DFT results

Q: What does LDA give for 4Hb-TaS2 (remark: without LO-TO splitting)?
A: The ω_max(Γ) is 398 1/cm.
Experimentally, TaS2 (2H, P63/mmc) has a highest zone-centre phonon of 404 cm⁻¹ (single crystal, 300 K, Raman spectroscopy).